Relaxed structures from a DFT study of As on Zn's site in ZnS (F-43m)

They can include metastable forms and reference structures, such as a clean host or a free molecule. Learned potentials proposed many of the starting structures, and made any amorphous part.

A periodic cell (AsS27Zn26, net moment 1 μB), relaxed in DD-RSH-CAM:
54
Lattice="-8.0852 0 8.0852 0 8.0852 8.0852 -8.0852 8.0852 0" pbc="T T T"
As -7.697 7.575 0.387
Zn -0.075 2.735 2.678
S -4.069 4.07 4.017
S -6.776 6.756 4.021
S -9.469 9.456 4.035
Zn -5.354 0.087 5.271
Zn -2.708 2.753 5.375
Zn -5.42 5.419 5.364
Zn -8.117 8.104 5.375
S -6.772 4.061 6.697
S -9.46 6.743 6.711
S -4.073 6.756 6.714
S -6.768 9.442 6.719
S -12.133 9.458 6.702
S -9.444 12.178 6.728
Zn -5.406 2.738 8.007
Zn -8.11 5.404 8.061
Zn -2.782 5.384 8.062
Zn -10.795 8.104 8.054
Zn -5.417 8.101 8.068
Zn -8.11 10.8 8.062
S -9.471 4.061 9.4
S -6.763 6.744 9.409
S -12.148 6.755 9.396
S -9.452 9.443 9.404
S -4.093 9.477 9.403
S -12.169 12.097 9.423
S -6.78 12.177 9.391
S -14.785 9.505 9.466
S -9.663 14.73 9.609
Zn -5.426 5.39 10.747
Zn -5.433 10.839 10.739
Zn -10.805 5.419 10.753
Zn -13.453 8.088 10.802
Zn -8.103 8.102 10.756
Zn -2.817 8.17 10.815
Zn -10.8 10.776 10.774
Zn -8.132 13.443 10.824
S -9.455 6.756 12.101
S -12.112 9.417 12.146
S -6.768 9.477 12.08
S -14.836 12.097 12.09
S -12.159 14.796 12.1
S -9.456 12.077 12.155
Zn -8.108 5.386 13.395
Zn -10.73 8.126 13.527
Zn -8.143 10.722 13.522
Zn -13.484 10.775 13.456
Zn -10.802 13.469 13.454
S -14.645 14.733 14.601
S -12.101 12.077 14.8
S -9.346 9.339 14.912
Zn -10.735 10.723 16.115
Zn -13.429 13.441 16.127

A periodic cell (AsS27Zn26, charge -1), relaxed in DD-RSH-CAM with forces of up to 0.11 eV/Å left:
54
Lattice="-8.0852 0 8.0852 0 8.0852 8.0852 -8.0852 8.0852 0" pbc="T T T"
Zn -2.654 2.676 0.062
Zn -5.431 2.766 2.699
Zn -8.099 5.391 2.829
Zn -2.781 0.136 2.892
S -4.045 4.07 4.045
S -6.707 6.792 4.04
S -9.381 9.518 4.074
Zn -5.351 0.079 5.413
Zn -2.701 2.721 5.401
Zn -10.751 5.385 5.426
Zn -5.411 5.412 5.388
Zn -8.068 8.12 5.397
Zn -8.041 2.642 5.509
S -4.096 6.788 6.707
S -9.373 12.087 6.691
S -6.707 4.06 6.764
S -9.403 6.758 6.756
S -12.111 9.484 6.767
S -6.709 9.457 6.755
Zn -2.423 5.668 7.851
As -8.527 15.477 7.882
Zn -13.45 5.41 8.064
Zn -8.057 5.408 8.103
Zn -10.772 8.116 8.088
Zn -5.387 8.106 8.118
Zn -8.074 10.791 8.101
Zn -13.417 10.86 8.199
S -14.806 9.498 9.347
S -11.992 12.24 9.339
S -12.136 6.766 9.426
S -6.774 12.203 9.439
S -9.415 4.063 9.453
S -6.709 6.745 9.466
S -9.414 9.445 9.451
S -4.067 9.467 9.487
S -9.776 14.655 9.889
Zn -13.527 8.199 10.7
Zn -16.07 10.773 10.718
Zn -10.787 10.867 10.747
Zn -13.356 13.47 10.742
Zn -10.789 5.422 10.764
Zn -8.076 8.092 10.797
S -9.435 6.739 12.122
S -12.109 9.463 12.086
S -6.731 9.455 12.138
S -14.744 12.119 12.068
S -9.403 12.044 12.242
S -12.142 14.819 12.228
Zn -8.06 5.336 13.384
Zn -10.808 8.106 13.443
Zn -13.441 10.794 13.461
S -14.7 14.721 14.625
S -9.438 9.34 14.883
S -12.082 12.088 14.863

A periodic cell (AsS27Zn26, charge -2, net moment 1 μB), relaxed in DD-RSH-CAM:
54
Lattice="-8.0852 0 8.0852 0 8.0852 8.0852 -8.0852 8.0852 0" pbc="T T T"
Zn -7.999 5.571 2.572
Zn -5.4 2.742 2.71
Zn -2.882 0.244 2.908
S -4.03 4.082 4.046
S -6.684 6.8 4.038
S -9.39 9.532 4.068
Zn -2.7 2.734 5.412
Zn -5.383 5.434 5.401
Zn -8.074 8.113 5.368
Zn -5.464 0.09 5.48
Zn -8.142 2.686 5.463
S -6.715 4.071 6.728
S -9.419 6.759 6.713
S -4.019 6.808 6.692
S -6.696 9.448 6.717
S -9.384 12.096 6.693
S -12.125 9.481 6.758
Zn -10.672 2.685 8.022
Zn -2.468 5.642 7.959
Zn -8.054 5.425 8.069
Zn -10.78 8.105 8.069
Zn -5.347 8.113 8.091
Zn -8.061 10.78 8.071
Zn -13.512 10.796 8.166
As -8.411 14.974 8.459
S -14.885 9.405 9.328
S -12.08 12.157 9.327
S -9.414 4.09 9.429
S -12.129 6.753 9.417
S -6.699 6.763 9.435
S -9.409 9.431 9.424
S -4.051 9.528 9.418
S -6.699 12.106 9.406
S -10.131 14.528 10.158
Zn -8.001 2.692 10.685
Zn -13.51 8.202 10.695
Zn -10.75 10.887 10.743
Zn -13.357 13.489 10.736
Zn -10.764 5.443 10.775
Zn -8.059 8.105 10.795
S -9.407 6.751 12.142
S -12.069 9.46 12.074
S -6.741 9.482 12.136
S -14.762 12.123 12.059
S -9.331 12.123 12.121
S -12.25 14.874 12.266
Zn -13.419 10.797 13.429
Zn -16.099 13.456 13.436
Zn -10.734 13.487 13.382
Zn -10.689 8.213 13.51
S -12.05 12.115 14.786
S -14.75 14.765 14.764
S -9.317 9.381 14.917
Zn -13.429 13.457 16.119

A periodic cell (AsS27Zn26, charge -3), relaxed in DD-RSH-CAM:
54
Lattice="-8.0852 0 8.0852 0 8.0852 8.0852 -8.0852 8.0852 0" pbc="T T T"
Zn -5.371 2.714 2.708
Zn -3.054 0.372 3.071
S -4.006 4.074 4.025
S -6.685 6.731 3.964
S -9.356 9.551 4.031
Zn -8.031 8.091 5.282
Zn -2.691 2.705 5.383
Zn -5.36 5.467 5.373
Zn -5.735 0.099 5.747
S -6.619 9.4 6.642
S -9.316 12.017 6.617
S -6.69 4.083 6.703
S -3.947 6.728 6.699
S -9.386 6.766 6.659
S -12.131 9.475 6.75
Zn -10.659 2.729 7.969
Zn -8.018 5.448 8.04
Zn -10.762 8.091 8.029
Zn -7.991 10.727 8.007
Zn -10.506 13.508 8.015
Zn -5.256 8.092 8.053
Zn -13.488 10.801 8.148
As -8.91 15.032 8.903
S -14.843 9.424 9.327
S -6.606 12.023 9.334
S -12.032 12.11 9.319
S -9.379 4.109 9.397
S -12.105 6.738 9.381
S -6.636 6.77 9.407
S -9.362 9.4 9.383
S -4.016 9.56 9.379
Zn -8.008 13.524 10.509
S -10.543 14.562 10.516
Zn -7.949 2.732 10.679
Zn -13.499 8.172 10.679
Zn -10.71 10.821 10.726
Zn -13.167 13.626 10.726
Zn -10.737 5.44 10.752
Zn -8.012 8.088 10.781
S -9.302 12.125 12.04
S -14.684 12.188 12.02
S -9.365 6.735 12.125
S -12.042 9.42 12.064
S -6.737 9.48 12.148
S -12.489 14.979 12.515
Zn -10.714 13.617 13.2
Zn -13.373 10.827 13.39
Zn -10.659 8.173 13.521
Zn -8.14 10.809 13.497
Zn -16.021 13.475 13.462
S -12.004 12.186 14.708
S -9.303 9.427 14.862
S -15.033 14.811 15.049
Zn -13.446 13.478 16.038

A periodic cell (AsS27Zn26, charge -1), relaxed in r2SCAN with forces of up to 0.25 eV/Å left:
54
Lattice="-8.0852 0 8.0852 0 8.0852 8.0852 -8.0852 8.0852 0" pbc="T T T"
Zn -2.667 2.689 0.071
Zn -5.431 2.768 2.703
Zn -8.105 5.386 2.835
Zn -2.782 0.128 2.888
S -4.047 4.071 4.049
S -6.723 6.792 4.038
S -9.387 9.496 4.067
Zn -5.338 0.073 5.406
Zn -2.687 2.721 5.389
Zn -10.752 5.393 5.433
Zn -5.417 5.424 5.38
Zn -8.067 8.124 5.402
Zn -8.035 2.66 5.495
S -4.093 6.781 6.707
S -12.1 9.48 6.749
S -9.381 12.096 6.686
S -6.704 4.065 6.764
S -9.407 6.765 6.758
S -6.703 9.458 6.756
Zn -2.424 5.673 7.873
As -8.537 15.484 7.883
Zn -13.445 5.399 8.065
Zn -8.059 5.416 8.101
Zn -10.772 8.123 8.088
Zn -5.382 8.106 8.113
Zn -8.075 10.799 8.087
Zn -13.415 10.852 8.191
S -12.136 6.763 9.417
S -14.774 9.527 9.398
S -9.408 9.452 9.444
S -12.016 12.212 9.36
S -6.777 12.195 9.443
S -9.414 4.067 9.452
S -6.705 6.744 9.465
S -4.067 9.463 9.492
S -9.78 14.644 9.918
Zn -13.518 8.191 10.712
Zn -16.079 10.782 10.732
Zn -10.796 5.422 10.76
Zn -8.074 8.099 10.791
Zn -10.784 10.859 10.755
Zn -13.364 13.47 10.754
S -9.429 6.734 12.109
S -12.11 9.457 12.091
S -6.725 9.45 12.144
S -14.744 12.107 12.074
S -9.414 12.048 12.245
S -12.135 14.82 12.225
Zn -8.055 5.331 13.374
Zn -10.814 8.098 13.433
Zn -13.437 10.791 13.462
S -14.668 14.69 14.598
S -9.473 9.381 14.843
S -12.082 12.084 14.857

A periodic cell (AsS27Zn26, atomic moments summing to 0.6 μB), relaxed in r2SCAN:
54
Lattice="-8.0852 0 8.0852 0 8.0852 8.0852 -8.0852 8.0852 0" pbc="T T T"
Zn -2.692 2.744 0.075
Zn -5.371 2.744 2.713
Zn -8.066 5.379 2.772
Zn -10.815 8.161 2.814
S -4.014 4.067 4.071
S -6.72 6.747 4.069
S -9.403 9.464 4.088
Zn -8.012 2.737 5.398
Zn -10.749 5.394 5.423
Zn -5.371 5.415 5.416
Zn -8.064 8.104 5.415
Zn -13.359 8.16 5.359
Zn -10.744 10.825 5.428
S -6.708 4.058 6.769
S -9.409 6.745 6.761
S -4.022 6.749 6.768
S -6.715 9.445 6.768
S -12.083 9.464 6.768
S -9.399 12.163 6.774
As -0.361 7.612 7.723
Zn -13.396 5.378 8.106
Zn -8.061 5.412 8.11
Zn -10.756 8.103 8.106
Zn -5.372 8.105 8.111
Zn -13.511 10.737 8.132
Zn -8.063 10.803 8.109
Zn -10.823 13.444 8.123
S -14.859 9.388 9.394
S -6.72 12.167 9.449
S -9.4 4.057 9.466
S -12.104 6.749 9.452
S -6.709 6.748 9.462
S -9.405 9.446 9.455
S -4.031 9.449 9.472
S -12.152 12.082 9.451
S -9.623 14.714 9.665
Zn -13.514 8.121 10.744
Zn -16.121 10.737 10.747
Zn -10.755 5.416 10.799
Zn -8.06 8.106 10.798
Zn -10.78 10.78 10.797
Zn -13.459 13.471 10.797
S -9.402 6.749 12.147
S -12.139 9.416 12.117
S -6.697 9.448 12.138
S -14.805 12.086 12.106
S -9.421 12.095 12.166
S -12.103 14.798 12.156
Zn -16.135 13.445 13.435
Zn -10.799 8.091 13.456
Zn -13.461 10.78 13.474
S -14.59 14.71 14.638
S -9.492 9.53 14.772
S -12.093 12.095 14.831
